DFT results

## rock-salt silver monochloride [No. 225], +0.5% (001) biaxial strain
TASK results
electron effective mass: 0.30 m₀
expt.: unstrained AgCl (Fm-3m): electron mass 0.431 m_e (polaron mass, cyclotron resonance)

## monoclinic CSi11 [No. 5]
r2SCAN meta-GGA results
remark: doubtful
electron effective mass: 0.31 m₀

## barium monoferrite (BaFe2S4), +0.8% (001) biaxial strain
GGA-PBE results
electron effective mass: 4.14 m₀

## rhombohedral zinc metasilicate [No. 155]
PBE+D3 results
electron effective mass: 0.32 m₀

## tetragonal Cs-Sr-Bi compound Cs5Sr2Bi3 [No. 139]
r2SCAN meta-GGA results
remark: doubtful: the gap is so narrow that the bands may be inverted
electron effective mass: 0.18 m₀

## monoclinic potassium orthotungstate [No. 12], under 12 GPa pressure
GGA-PBEsol results
electron effective mass: 2.40 m₀

## BaSrTi2O6 [Amm2], on the lattice of BaSrZr2O6
GGA-PBEsol results
electron effective mass: 1.17 m₀

## cubic Cs2PbF6 (cesium lead fluoride) [No. 225], under 2 GPa pressure
r2SCAN meta-GGA results
electron effective mass: 1.03 m₀

## rhombohedral ordered Ge0.125Si0.875C [No. 160]
GGA-PBE results
electron effective mass: 0.45 m₀

## Li4TiCO6 [C2], -3% biaxial strain in the (001) plane
GGA-PBEsol results
remark: doubtful
electron effective mass: 2.54 m₀

## rhombohedral Li2ZrWO6 (lithium zirconium tungsten oxide) [No. 146]
mBJ results
remark: doubtful
electron effective mass: 1.56 m₀

## orthorhombic Sc4Al3N7 (scandium aluminum nitride) [No. 71], +2.4% (001) biaxial strain
GGA-PBEsol results
electron effective mass: 0.41 m₀

## pre-perovskite lead(II) titanate, under uniaxial strain of -1% in the [001] direction
GGA-PBE results
electron effective mass: 1.14 m₀

## cubic strontium titanium trioxide, under 4 GPa pressure
TPSS results
electron effective mass: 0.55 m₀
expt.: SrTiO3 (Pm-3m): electron mass 1.8 mₑ (roughly, a density-of-states mass, at light doping, below 9 K, from the electronic specific heat, on Nb-doped single crystals)

## monoclinic Sc2GeSiO7 [No. 8]
GGA-PBEsol results
electron effective mass: 2.46 m₀

## monoclinic Al8Te3Se3S2 [No. 6]
PBE+D3(BJ) results
electron effective mass: 0.60 m₀